compound & space group & case & measured & method & result \\
\hline
triclinic C$_4$H$_6$N$_4$O$_3$Se$_2$ & P-1, No. 2 & under biaxial strain of -1.6% in the (100) plane & - & HISS & calculated smallest direct gap 4.651 eV \\
triclinic C$_4$H$_4$Cl$_2$ & P-1, No. 2 & - & - & evGW0@r2SCAN & calculated smallest direct gap 5.913 eV \\
monoclinic In$_4$AlAs$_5$ & Cm, No. 8 & - & - & HSE06 & calculated smallest direct gap 0.840 eV \\
anatase HfO$_2$ & - & - & HfO2 (monoclinic, P21/c): smallest direct gap 5.61 eV (powder, 300 K, diffuse reflectance) & HSE06@PBE & calculated smallest direct gap 6.572 eV \\
Cs2PdHgBr6 & I4/mmm & - & - & HSE06 & calculated smallest direct gap 2.630 eV; median energy of the optical transitions 7.496 eV \\
RbInBiH & P3m1 & - & - & HSE06 & calculated smallest direct gap 0.506 eV \\
orthorhombic YTaO$_4$ & Cmc2$_1$, No. 36 & +3% strain along [001], no Poisson relaxation & unstrained YTaO4 (C2/c): band gap 5.0 eV (transmittance) & r²SCAN & calculated smallest direct gap 4.292 eV \\
trigonal Hf$_4$SnS$_9$Se & P3m1, No. 156 & at 2 gigapascals & - & r2SCAN+D3(BJ) & calculated smallest direct gap 1.702 eV \\
Bi2YS4I & C2/m & - & - & HSE06 & calculated smallest direct gap 2.097 eV \\
triclinic InBrI$_2$ & P-1, No. 2 & at 4 gigapascals & - & HSE06+D3 & calculated smallest direct gap 1.895 eV \\
tetragonal ScNbO$_4$ & P-4m2, No. 115 & - & ScNbO4 (monoclinic wolframite-type, P2/c): band gap 4.8 eV (powder, UV-vis diffuse reflectance) & HSE06 & calculated smallest direct gap 3.547 eV \\
rhombohedral LiCa$_2$AgCl$_6$ & R3, No. 146 & - & - & HSE06 & calculated smallest direct gap 5.290 eV; hole mass (harmonic mean over directions) 3.029 m_e \\
monoclinic Lu$_2$Sc$_3$GaN$_6$ & Pm, No. 6 & - & - & B1WC & calculated smallest direct gap 1.204 eV \\
trigonal ZnPtF$_6$ & P-31c, No. 163 & - & - & DD-r2SCANH & calculated smallest direct gap 6.457 eV \\
SrInAlF6 & P312 & on the lattice of CaInAlF6 & - & HSE06 & calculated smallest direct gap 4.974 eV \\
triclinic La$_2$AgAuO$_4$ & P-1, No. 2 & uniaxial strain ε = +1% along [010] & - & r²SCAN & calculated smallest direct gap 2.122 eV \\
monoclinic Hf$_5$S$_4$Se$_6$ & C2/m, No. 12 & - & - & rev-vdW-DF2 & calculated smallest direct gap 0.619 eV \\
Cs3TlF6 & I4/mmm & - & - & HSE06 & calculated smallest direct gap 5.891 eV; median energy of the optical transitions 14.83 eV \\
trigonal Al$_6$Se$_5$S & P3m1, No. 156 & at 1.5 gigapascals & - & HSE06+D3 & calculated smallest direct gap 3.140 eV; hole mass (harmonic mean over directions) 0.446 m_e \\
monoclinic SnBr$_2$I$_2$ & C2/c, No. 15 & at 1.5 gigapascals & - & rev-vdW-DF2 & calculated smallest direct gap 1.543 eV \\
InAl4N2P3 & R3m & - & - & HSE06 & calculated smallest direct gap 0.642 eV \\
orthorhombic LaScO$_3$ & Imma, No. 74 & lattice parameters set to LaYO$_3$ values & unstrained LaScO3 (Pnma): band gap 6.0 eV (onset of optical conductivity) & B1WC & calculated smallest direct gap 4.987 eV \\
Ga2O3 & Pnma & - & Ga2O3 (β, C2/m): smallest direct gap 4.9 eV (ARPES) & PBEsol & calculated smallest direct gap 1.693 eV \\
trigonal In$_5$Ga$_3$Se$_7$S & P3m1, No. 156 & - & - & HSE12s & calculated smallest direct gap 1.381 eV \\